First-principles data

KTlCu4Nb2S8 (space group Pm), +1% biaxial strain in the (100) plane by HSE06 hybrid DFT → calculated lowest direct bandgap 2.500 eV
Bi2VSbO8 (space group I-4, no. 82), at 10 gigapascals by HSE06 hybrid DFT → calculated bandgap 3.43 eV
alpha-BeSO4 by PET-MAD-S 1.6 (machine-learned potential) → volume per atom 11.6 Å^3/atom; vs experiment: volume = 11.59 Å³/atom (diffraction)
geversite (PtSb2) by mBEEF → DOS within ~0.4 eV of EF 0.147 states/eV per atom
HBr phase III (space group Cmc21) by r2SCAN+D3(BJ) → lowest zone-centre optic mode frequency (negative when imaginary) 44.67 cm^-1
MgIrGa (space group I4mm, no. 107), (001) biaxial strain, ε = -1% by LDA (VWN) → DOS within ~0.2 eV of EF 0.364 states/eV per atom, average Fermi velocity 3.376 10⁵ m/s
Zr3GeO8 (space group I-42m, no. 121), (110) biaxial strain, ε = -1% by DFT (PBEsol) (remark: without LO-TO splitting) → highest phonon wavenumber at q = 0 (without LO–TO splitting) 744 cm^-1
Cu5Ga (space group Cmmm, no. 65), (001) biaxial strain, ε = -1% by rVV10 → DOS within ~0.2 eV of EF 0.306 states/eV per atom
FeVF6 (space group Fm-3m) by DFT (PBEsol) (remark: not the ground state; doubtful: the cells may be in different spin or electronic states, so their differences needn't come from the stated change) → magnetic moment 0.71 μ_B/atom
Ga7P3Bi2Sb2 (space group R3m, no. 160) by HISS → calculated bandgap 0.00 eV
ordered Zr3Sn0.5Si0.5 (space group Pm-3, no. 200) by DFT (PBEsol) → E_f -0.40 eV/atom
Rb2LiAlF6 (space group P-3m1, no. 164), (11-20) biaxial strain, ε = -3% by HSE06+BSE → binding energy E_bind of the lowest momentum-direct exciton 1.639 eV, real part of the complex refractive index at 589 nm with excitonic effects 1.466
Mg2La4TlGaN2 (space group I4/mmm, no. 139) by HISS (remark: doubtful: the cell and its end members may not have kept one structure) → enthalpy of mixing ΔH_mix from the P4/mmm end members MgLa2TlN and MgLa2GaN 4.030 meV/atom
SiC (space group Cmmm, no. 65), (001) biaxial strain, ε = -0.8% by HSE06+D3(BJ) → strain-induced change in total energy 1.852 meV/atom, average in-plane normal stress (+ tensile, − compressive) -2.727 GPa
Rb2AsOF5 (space group I4mm, no. 107), (110) biaxial strain, ε = +1% by r2SCAN meta-GGA → strain-induced change in total energy 0.311 meV/atom, average in-plane normal stress (+ tensile, − compressive) 0.284 GPa
ordered Ba2As0.5P0.5 (space group P4/mmm, no. 123) by MACE-MPA-0 (machine-learned potential) → volume per atom 39.4 Å^3/atom